DFT results

compound & symmetry & case & functional & calculated E$_{g}$ [eV] & experiment \\
\hline
monoclinic ordered YSc$_{0.5}$In$_{0.5}$N$_{2}$ & C2/m & - & HSE03 & 1.77 & - \\
3R-MoSe$_{2}$ & - & two-dimensional structure, 4 layers thick & TPSS & 0.80 & MoSe2 (3-layer polytype, R3m): optical gap = 1.51 eV (nanostructure, 2 layers, photoluminescence) \\
rhombohedral WSSe & R3m & two-dimensional structure, thickness 1 layer & PBE+D3(BJ) & 1.79 & WSSe (R3m): optical gap = 1.84 eV (film, 1 layer, photoluminescence band centre) \\
CsTlClI & P4mm & (110) surface, 10.3 Å film & HSE06@PBE & 3.54 & - \\
tetragonal ordered Sn$_{0.5}$Ge$_{0.5}$Te & P4/mmm & (1 1 0) face, 9.1 Å thick film & DFT-LDA & 0.00 & - \\
InGa2Al2P5 & Cm & - & r2SCAN meta-GGA & 1.86 & - \\
trigonal intermetallic PdAgCuIn & P3m1 & (11$\bar{2}$0) face, 9.1 Å thick film & DFT (PBE) & 0.00 & - \\
HfTaC2 & P4/mmm & - & DFT-LDA & 0.00 & - \\
α-quartz SiO$_{2}$ & - & (0001) face, 9.1 Å thick film & r2SCAN meta-GGA & 4.45 & bulk SiO2 (quartz, P3121): band gap = 9.0 eV (approximate) \\
V4Co2Ni2Si3Ge & Fmm2 & - & DFT (PBE) & 0.00 & - \\
CdI2-type MgI$_{2}$ & - & two-dimensional structure, 3 layers thick & HSE06@PBE & 4.56 & - \\
rhombohedral BiSbS$_{3}$ & R3m & two-dimensional structure, thickness 1 layer & PBE0@PBE & 2.04 & - \\
rhombohedral Si$_{2}$CGe & R3m & (11$\bar{2}$0) face, 6.9 Å thick film & r2SCAN meta-GGA & 0.00 & - \\
rock-salt KCl & Fm$\bar{3}$m & - & HSE03 & 6.34 & band gap = 8.7 eV \\
rhombohedral intermetallic FePd & R$\bar{3}$m & (11$\bar{2}$0) face, 5.4 Å thick film & DFT-LDA & 0.00 & - \\
tetragonal ordered Hf$_{0.5}$Ti$_{0.5}$O$_{2}$ & I4$_{1}$md & - & DFT (PBEsol) & 2.36 & Hf0.5Ti0.5O2 (orthorhombic, Pbcn): optical gap = 3.42 eV (nanostructure, nanocrystalline sputtered film, allowed indirect transition, optical transmission) \\
beryllium osmium silicide (BeOs$_{2}$Si) & - & film with its surfaces parallel to the (110) planes, slab thickness of about 8 Å, surface indexed in the ordered cell & DFT (PBE) & 0.00 & - \\
orthorhombic lead chromium oxide (PbCrO$_{4}$) & Cmmm & - & DFT (PBEsol) & 0.00 & PbCrO4 (monazite, monoclinic P21/n, P21/c): band gap = 2.3 eV (optical absorption) \\
tetragonal HfO$_{2}$ & - & (1 0 0) face, 8.9 Å thick film & HSE06@PBE & 4.88 & bulk HfO2 (monoclinic, P21/c): band gap = 5.7 eV \\
Sb4Se3Te3 & Pm & sheet, 1 layer & r2SCAN+D4 & 0.90 & bulk Sb2Se1.5Te1.5 (alloy): optical gap = 0.09 eV (optical properties) \\
orthorhombic ordered Hf$_{0.5}$Zr$_{0.5}$O$_{2}$ & Pmmn & - & DFT (PBE) & 4.27 & - \\
tetragonal intermetallic YAg$_{2}$ & I4/mmm & - & PW91 & 0.00 & - \\
PdSb2 & Pa-3 & (001) surface, 13.1 Å film & DFT (PBE) & 0.00 & bulk PdSb2 (Pa-3): band gap = 0 eV (a metal, no gap) \\
rutile SnO$_{2}$ & - & (1 0 0) face, 9.6 Å thick film & HSE06@PBE & 2.87 & bulk SnO2 (rutile, P42/mnm): band gap = 3.5 eV \\
tetragonal intermetallic Zr$_{2}$Ag & I4/mmm & (0 0 1) face, 18.2 Å thick film & DFT (PBE) & 0.00 & - \\
monoclinic ordered Ge$_{0.25}$Si$_{0.75}$ & P2/m & - & HSE06@PBE & 1.01 & - \\
ilmenite CdSnO$_{3}$ & - & - & mBJ & 3.01 & band gap = 3.07 eV (ilmenite) \\
rhombohedral BiSbTeSe$_{2}$ & R3m & - & PBE0+D3(BJ)-ATM & 0.94 & BiSbTeSe2 (phase not stated): band gap = 0.3 eV (single crystal, approximate, bulk gap of topological insulator) \\
Sc2InN3 & C2/m & - & DFT (PBE) & 0.84 & - \\
hexagonal zirconium molybdenum nitride (ZrMoN$_{2}$) & P$\bar{6}$m2 & (11$\bar{2}$0) face, 5.9 Å thick film & DFT (PBEsol) & 0.00 & - \\
galena (PbS) & Fm$\bar{3}$m & - & GW (G0W0@PBE) & 0.77 & band gap = 0.4 eV (bulk) \\
orthorhombic yttrium hafnium zirconium oxide (Y$_{2}$HfZrO$_{7}$) & Imma & - & HSE06@PBE & 4.76 & - \\